Comparing methods with experiment: volume

C16H14Cl2N2O2 (P-1): expt.: 10.34 Å³/atom (273 K, diffraction) | calculated: r2SCAN+rVV10 9.6 Å³/atom
K2S2O6 (P321): expt.: 17.40 Å³/atom (diffraction) | calculated: r2SCAN 17.36 Å³/atom; r2SCAN+rVV10 16.58 Å³/atom
C2H8CdN4O8Re2S2 (P21/c): expt.: 13.05 Å³/atom (292 K, diffraction) | calculated: r2SCAN+rVV10 12.29 Å³/atom
ScGa (Cmcm): expt.: 19.98 Å³/atom (diffraction) | calculated: a learned potential, on a structure that the potential relaxed and DFT didn't, by a learned potential, on a structure that it relaxed and DFT didn't 19.85 Å³/atom